With Stillinger-Weber (force field), we obtain for HgZn4S3Se2 [Cm] (+2% biaxial strain in the (0001) plane) a mean atomic volume of 22.5 Å^3/atom.
With DFT (PBEsol), we obtain for Ba2MgOsO6 [No. 225] (at 3 GPa) a mean atomic volume of 12.6 Å^3/atom.
With GFN1-xTB (tight binding), we obtain for gamma-silicon nitride (-1% biaxial strain in the (001) plane) a mean atomic volume of 8.9 Å^3/atom. Experimentally, unstrained Si3N4 (P63/m) has a volume of 10.42 Å³/atom (diffraction).
With DFT (PBEsol), we obtain for aluminum phosphate (AlPO4) [No. 82] a mean atomic volume of 15.7 Å^3/atom. As measured, it has a volume of 12.94 Å³/atom (diffraction).
Calculations on HfTaSi4 [No. 22] with PET-OMat-S (machine-learned potential) yield a mean atomic volume of 15.4 Å^3/atom.
With GFN1-xTB (tight binding), we obtain for In6P5As [No. 21] a mean atomic volume of 26.8 Å^3/atom.
With DFT (PBE), we obtain for L12 PdFe3 (spins alternating (111) planes) a mean atomic volume of 12.6 Å^3/atom. Measurements on PdFe3 (Pm-3m) find a volume of 13.91 Å³/atom (diffraction).
Calculations on PtCoGeSi [No. 99] with DFT (PBEsol) yield a mean atomic volume of 13.4 Å^3/atom.
With PET-OMAD-S (machine-learned potential), we obtain for ordered Mg0.2Zn0.8O [No. 8] (+0.5% biaxial strain in the (100) plane) a mean atomic volume of 11.9 Å^3/atom.
Calculations on ordered HfS0.5Se1.5 [No. 5] with MACE-MPA-0 (machine-learned potential) yield a mean atomic volume of 33.2 Å^3/atom.
With DFT (PBE), we obtain for ordered Au3Sn0.5Ge0.5 [No. 25] a mean atomic volume of 19.1 Å^3/atom.
Calculations on ZnAl2CSi [P3m1] (at 3 GPa) with DFT (PBE) yield a mean atomic volume of 16.0 Å^3/atom.
With DFT (PBE), we obtain for GaInN2 [P3m1] a mean atomic volume of 13.9 Å^3/atom.
With PET-OMat-S (machine-learned potential), we obtain for Al4AsPSb2 [No. 1] a mean atomic volume of 25.9 Å^3/atom.
Calculations on AuInSSe [No. 160] with PET-MAD-S 1.6 (machine-learned potential) yield a mean atomic volume of 21.2 Å^3/atom.
With DFT (PBE), we obtain for ScGaAl2N4 [Pm] a mean atomic volume of 11.8 Å^3/atom.